formula; space group; system; method; remark; result; experiment
TiRh2Al5; Cm; -; HSE06; -; density of states within about 0.2 eV of the Fermi level 0.375 states/eV per atom; -
Hf₂Zr₂Se₇Te; Pm; +0.75% [100] uniaxial strain; BEEF-vdW; -; volume 28.5 Å³/atom; -
Pb₂ZnSSe₂; I4mm; -; HSE06; -; calculated band gap 0.46 eV; -
Ag₂CdGeSSe₃; Cm; -; PBEsol; -; formation energy -0.28 eV/atom; -
PSb2Te4; R-3m; -; HSE06; doubtful: it includes the strain energy of another functional's geometry; formation energy 0.13 eV/atom; -
BaTiSe₃; P4mm; -; PBEsol; -; calculated band gap 0.00 eV; BaTiSe3 (P31c): band gap = 0.2 eV (lowest absorption edge in polarised infrared transmission)
Co2NiGa3; P4/mmm; -1.5% biaxial strain in the (001) plane; HSE06; -; density of states within about 0.2 eV of the Fermi level 0.177 states/eV per atom; -
AuAsF6; Fm-3m; -; r²SCAN; doubtful; calculated band gap 0.80 eV; -
Ru4Co2PdNi; Amm2; on the lattice of Fe4Co2PdNi; r²SCAN; doubtful: it relaxed to a cell whose proportions differ from the given one's by over 8%; "density of states within about 0.2 eV of the Fermi level 1.009 states/eV per atom; spin polarisation near the Fermi level 5.34 %; largest spin moment on one atom 1.720 μB"; -
SiSSe; P2₁/c; -; rMS-RPBEl; doubtful; hole mass (harmonic mean over directions) 1.752 m_e; -
Ta₂SnS₆; P1; P1 ordering; r²SCAN+D3(BJ); -; "density of states within about 0.4 eV of the Fermi level 0.298 states/eV per atom; energy relative to the C2/m order 27.75 meV/atom"; -
Cr3Si-type Nb₃Pt; -; under biaxial strain of -3% in the (110) plane; PBEsol; -; "density of states within about 0.2 eV of the Fermi level 1.153 states/eV per atom; energy relative to the unstrained cell 34.39 meV/atom; mean in-plane stress, positive in tension -11.39 GPa"; -
SrNi₃B; Imma; -; GAM; -; formation energy 0.05 eV/atom; -
Cs₂TlBr₃; Immm; -; LDA; doubtful: it includes the strain energy of another functional's geometry; formation energy -1.65 eV/atom; -
Ge2TeS3; C2; +1% uniaxial strain along [010]; PET-OMat-S+D3(BJ) (machine-learned potential); -; volume 25.9 Å³/atom; -
Mg2SnTe4; I-42m; -; r²SCAN; -; formation energy -0.65 eV/atom; -
Lu2GeO2; I4/mmm; -; PBEsol; -; formation energy -2.44 eV/atom; -
CoPdSi; P4/nmm; -; AM05; -; density of states within about 0.2 eV of the Fermi level 0.729 states/eV per atom; -
PdNb2Se6; C2/m; +0.75% biaxial strain in the (100) plane; OFR2; -; density of states within about 0.2 eV of the Fermi level 0.553 states/eV per atom; -
Mg2Hg2S3Se; R3m; -; PET-OMat-S (machine-learned potential); -; bulk modulus 49 GPa; -
MgBeZn2Se4; Ama2; -; MACE-MPA-0 (machine-learned potential); -; bulk modulus 59 GPa; -
ZrHg2Sb; I-4m2; -; PBEsol; -; "elastic constant C13 70.00 GPa; elastic constant C33 147.3 GPa; elastic constant C44 29.82 GPa; Poisson's ratio (Hill average) 0.340; longitudinal speed of sound in a polycrystal 3.507 km/s; transverse speed of sound in a polycrystal 1.728 km/s"; -
TaMo₂W₃Al₂; C2; under biaxial strain of -1.5% in the (001) plane; r²SCAN; -; volume 15.3 Å³/atom; -
BaNiO₃; P6₃mc; +2% equibiaxial strain in (101̄0), other strain components zero; r²SCAN; doubtful; "energy relative to the unstrained cell 6.868 meV/atom; mean in-plane stress, positive in tension 4.111 GPa"; -
Ca3Ti2O7; Cmc21; +1.5% biaxial strain in the (001) plane; PBE0; -; calculated band gap 4.71 eV; unstrained Ca3Ti2O7 (Cmc21): band gap = 3.94 eV (single crystal, 300 K, optical absorption)
Pt3Pd5; I-4m2; -; PET-OMat-S (machine-learned potential); -; volume 15.3 Å³/atom; -
ZnSn₂O₃; P4mm; -; r²SCAN+D3(BJ); -; volume 16.9 Å³/atom; -
MgCdZn₂Se₄; I4̄2m; -; MACE-MPA-0 (machine-learned potential); -; "shear modulus (Hill average) 19.14 GPa; Young's modulus (Hill average) 50.70 GPa; elastic constant C11 60.98 GPa; elastic constant C12 40.36 GPa; elastic constant C13 41.40 GPa; elastic constant C33 66.03 GPa"; -
Hf6NO; R-3; at 6 GPa; PBEsol; -; calculated band gap 0.00 eV; -
VMn₄Mo₅; P4/mmm; -; WC; -; density of states within about 0.2 eV of the Fermi level 1.246 states/eV per atom; -
Al₃Sb₂Se; Immm; -; PET-OMAD-S (machine-learned potential); -; "shear modulus (Hill average) 35.26 GPa; Young's modulus (Hill average) 91.41 GPa; Poisson's ratio (Hill average) 0.296; longitudinal speed of sound in a polycrystal 4.860 km/s; transverse speed of sound in a polycrystal 2.616 km/s; elastic Debye temperature 311.9 K"; -
In5P3As2; C2; -; HSE06; -; calculated smallest direct gap 0.982 eV; In5P3As2 (alloy, F-43m): band gap = 0.93 eV (film, 4 K, photoluminescence)